According to LDA, HfRuRhGa (F-43m) has a bulk elastic modulus of 233 GPa.
According to HSE06, CuAlS2 (copper aluminum disulfide) (P3m1) has a calculated energy gap of 0.9 eV. When CuAlS2 (chalcopyrite, I-42d) is measured, the band gap is 3.5 eV (direct).
At the PET-MAD-S 1.6 (machine-learned potential) level, In2GeS (R-3m) (remark: without LO-TO splitting) shows a top zone-centre optical mode of 173 cm-1.
According to PBEsol, Pb2GeSn (R-3m) (remark: without LO-TO splitting) has a top zone-centre optical mode of 225 cm-1.
According to r2SCAN, ScTaO4 (scandium tantalate) (I4_1md) has a volume per atom of 12 A^3/atom.
According to PBEsol, Al6P5As (C222) (+1.6% uniaxial strain along [010]) has an E_strained − E_unstrained of 1.352 meV atom⁻¹ and a uniaxial normal stress (compression negative) of 1.339 GPa.
At the SevenNet-l3i5 (machine-learned potential) level, Y6Al2O (Fm-3m) shows a bulk elastic modulus of 57 GPa.
At the HSE06 level, Mn2Ge3S2Se3 (R3m) (pressure: 0.5 GPa) shows a maximum site-projected spin moment of 4.633 μB.
According to PBEsol+SOC, CaLaPdZn (Amm2) (remark: doubtful: it includes the strain energy of another functional's geometry) has an E_f of -0.5 eV/atom.
At the bond-order (force field) level, zinc-blende cadmium selenide (F-43m) (uniaxial [110] strain of +3%) shows a frequency of the lowest Γ-point optical mode (negative values denote imaginary frequencies) of 222.5 cm-1.
At the WC level, YRhF6 (R-3) (remark: doubtful) shows an average electron effective mass of 1.44 m_0.
At the Stillinger-Weber (force field) level, sphalerite-type cadmium telluride (pressure: 3 GPa) shows a volume per atom of 31 A^3/atom. As measured, CdTe (F-43m) at ambient pressure has a volume of 34.01 Å³/atom (diffraction).
According to MACE-MPA-0 (machine-learned potential), Ru2C (Pnnm) (remark: doubtful: it relaxed to a cell whose proportions differ from the given one's by over 8%) has a volume per atom of 11 A^3/atom.
At the r2SCAN level, Li2O (Fm-3m) (+2.4% biaxial strain in the (110) plane, other dimensions held) shows a ⟨dNN⟩ of 1.996 Å, a smallest first-neighbour distance of lithium of 1.996 Å and a longest Li–neighbour distance in the first coordination sphere of 2.028 Å.
According to HSE06, CaMgAgAuCd (C2221) (on the lattice of CaMgAgAuZn) has a calculated energy gap of 0.0 eV.
At the PBEsol level, Sr2Nb2O7 (strontium pyroniobate) (C2/m) shows a volume per atom of 18 A^3/atom. In the lab, Sr2Nb2O7 (Cmc21) shows a volume of 13.58 Å³/atom (diffraction).
According to LAK, Ca2AuCuP2 (P-6m2) (+0.5% biaxial strain in the (10-10) plane) has an average DOS within approximately ±0.2 eV of the Fermi level of 0.149 states/eV per atom.
According to PET-OMAD-S (machine-learned potential), WN (tungsten mononitride) (Pnma) (remark: without LO-TO splitting) has a top zone-centre optical mode of 643 cm-1.
At the rigid-ion Morse (force field) level, gittinsite (CaZrSi2O7) shows a volume per atom of 13 A^3/atom. Experimentally, it has a volume of 12.38 Å³/atom (diffraction).
At the PBEsol level, BePbZnCdS4 (I-4) shows an average ε∞ of 7.436 and a mean long-wavelength refractive index of 2.727.
According to optB88-vdW, CuAu-ordered GaAlN2 (P-4m2) (+3.38% shear strain between [100] and [001]) has an E_strained − E_unstrained of 6.396 meV atom⁻¹ and a shear component of the stress tensor of 5.423 GPa.
According to HSEsol, Sc3GaN4 (C2/m) (on the lattice of Sc3InN4) has a calculated lowest direct band-gap energy E_dir of 2.263 eV.
At the PBEsol level, YAu2Ge2 (I4/mmm) shows a frequency of the lowest Γ-point optical mode (negative values denote imaginary frequencies) of 21.40 cm-1.
At the optB88-vdW level, Cs2Au2Se3S (Amm2) shows an average electron effective mass of 0.58 m_0.
According to PBEsol, Rb3OI (Pm-3m) has an E_f of -1.3 eV/atom.
At the r2SCAN level, BaCaZn2Ge2 (P-3m1) shows a volume per atom of 24 A^3/atom.
At the r2SCAN level, Mg3GeTe4 (I-42m) shows a calculated lowest direct band-gap energy E_dir of 1.915 eV.
At the LDA level, LaTaN2O (Fmm2) shows an average electron effective mass of 0.34 m_0.
According to r2SCAN, CdHgZn2Se4 (P-42m) has a volume per atom of 26 A^3/atom.
According to WC, Zr4In3 (P6/mmm) has an average DOS within approximately ±0.2 eV of the Fermi level of 0.409 states/eV per atom.
According to LDA, 4H-silicon carbide (-2.4% equibiaxial strain in (0001)) has a volume per atom of 10 A^3/atom. Experimentally, unstrained SiC (R3m) has a volume of 10.35 Å³/atom (diffraction).
At the r2SCAN level, RbBaAs (P4/nmm) shows a density of 3.750 g/cm³, a ⟨dNN⟩ of 3.447 Å, a unit-cell edge length a of 5.703 Å, a cell length c of 8.108 Å and a mean distance d_avg of the 8 nearest atoms from the As site of 3.508 Å.